Calculated properties

PET-OMAD-S (machine-learned potential) predicts that tetragonal Ta3Pd2 (No. 139) (+1.5% biaxial strain in the (100) plane) has a volume of 16.6 Å³ per atom.
DFT (r2SCAN) gives trigonal Ni2Ag2In5Bi (No. 156) (at 2 GPa) a volume of 20.6 Å³ per atom.
PET-OMat-S (machine-learned potential) gives A15 V3Ga (No. 223) a volume of 13.7 Å³ per atom.
DFT-PBEsol gives tetragonal La2Pt4InSi3 (No. 115) a volume of 18.9 Å³ per atom.
DFT-PBEsol gives cubic La3Li3Sb4 (No. 220) a volume of 24.2 Å³ per atom.
PET-OMat-S (machine-learned potential) predicts that Fe4PtPd3 (P4/mmm) has a volume of 13.8 Å³ per atom.
hybrid DFT (HSE06) predicts that tetragonal Ag8Zr (No. 139) has a volume of 18.2 Å³ per atom.
DFT (r2SCAN) gives Ga4BPAs4 (Imm2) a volume of 20.3 Å³ per atom.
MACE-MPA-0+D3(BJ) (machine-learned potential) gives rhombohedral Sr3SiN3 (No. 148) a volume of 17.7 Å³ per atom.
r2SCAN+rVV10 predicts that tetragonal Co3Ir2Si5 (No. 123) has a volume of 11.5 Å³ per atom.
DFT (r2SCAN) gives CsVAs2O7 (C2) a volume of 18.6 Å³ per atom.
rVV10 predicts that orthorhombic NbO2 (No. 42) has a volume of 12.8 Å³ per atom. In the lab, NbO2 (I41/a) shows a volume of 11.71 Å³/atom (diffraction).